First-principles data

We ran r²SCAN+rVV10 on GeO2 (R32) and found that its calculated smallest direct gap is 3.764 eV. As measured, GeO2 (rutile, P42/mnm) has a band gap of 4.68 eV. When InAl2Sb3 (P3m1) is calculated with GW (G0W0@PBE), the calculated smallest direct gap is 0.959 eV. When SnGeS4 (P-3m1) is calculated with rev-vdW-DF2, the calculated smallest direct gap is 1.021 eV. We ran HSE06@PBE on LaKC2O6 (Cm) (+3% (001) biaxial strain) (remark: doubtful) and found that its calculated smallest direct gap is 7.927 eV. When LuNbO4 (P21) is calculated with RPBE, the calculated smallest direct gap is 2.938 eV. When ZrS2 (P-3m1) is calculated with HSE06@PBE, the calculated smallest direct gap is 2.560 eV. When ZrGeSi2O8 (P2/m) is calculated with PBE, the calculated smallest direct gap is 1.476 eV. We ran TPSS on MgCd2ZnO4 (Amm2) and found that its calculated smallest direct gap is 0.469 eV. When TiZrO4 (I-4m2) (+2% (001) biaxial strain) is calculated with GW (G0W0@PBEsol), the calculated smallest direct gap is 4.165 eV. When unstrained TiZrO4 (alloy, Pbcn) is measured, the band gap is 3.65 eV (diffuse reflectance at room temperature). When SiGe (P3m1) is calculated with GFN1-xTB (tight binding), the calculated smallest direct gap is 0.400 eV. When ScGe2SbTe5 (P3m1) (at a pressure of 1 GPa) is calculated with rev-vdW-DF2, the calculated smallest direct gap is 0.314 eV. When CaB2SnO6 (R-3) is calculated with HSEsol, the calculated smallest direct gap is 5.711 eV. When YGaAl2N4 (C2/m) (-1% uniaxial strain along [100]) is calculated with HSE06@PBE, the calculated smallest direct gap is 3.234 eV. When Al2O3 (R3m) (+0.75% biaxial strain in the (0001) plane) is calculated with r2SCAN, the calculated smallest direct gap is 4.918 eV. As measured, unstrained Al2O3 (R-3c) has a band gap of 8.8 eV. When PtSnS4 (C2/m) is calculated with HSE06@PBE, the calculated smallest direct gap is 1.977 eV. We ran HSE06@PBE on WMoTe4 (P-3m1) (-2% uniaxial strain along [0001]) and found that its calculated smallest direct gap is 1.417 eV. We ran HSE06@PBE on Ga2S2Se (Imm2) (+2.4% (100) biaxial strain) and found that its calculated smallest direct gap is 1.427 eV. We ran HSE06@PBE on ZnMg2O3 (P3m1) (-2.4% (0001) biaxial strain) and found that its calculated smallest direct gap is 3.840 eV. We ran PBE+D3 on quartz-type GaPO4 (+2.4% (0001) biaxial strain) and found that its calculated smallest direct gap is 4.932 eV. Measurements on unstrained GaPO4 (P3121) find a band gap of 7.1 eV. When C (Ia-3) is calculated with WC, the calculated smallest direct gap is 2.326 eV. In the lab, C (diamond, Fd-3m) shows a smallest direct gap of 7.3 eV. When spinel In2CdO4 (+0.8% (001) biaxial strain) is calculated with PBE, the calculated smallest direct gap is 0.926 eV. We ran PBE on rock-salt SrS (Fm-3m) (at a pressure of 1.5 GPa) and found that its calculated smallest direct gap is 2.958 eV. As measured, SrS (NaCl structure, Fm-3m) at ambient pressure has a smallest direct gap of 4.83 eV (2 K, at X). When SnSiC2 (P-4m2) (+1% biaxial (100) strain at constant perpendicular cell length) is calculated with GW (G0W0@PBE), the calculated smallest direct gap is 2.553 eV. We ran revTPSS on ZnHgCdSe3 (Imm2) and found that its calculated smallest direct gap is 0.380 eV.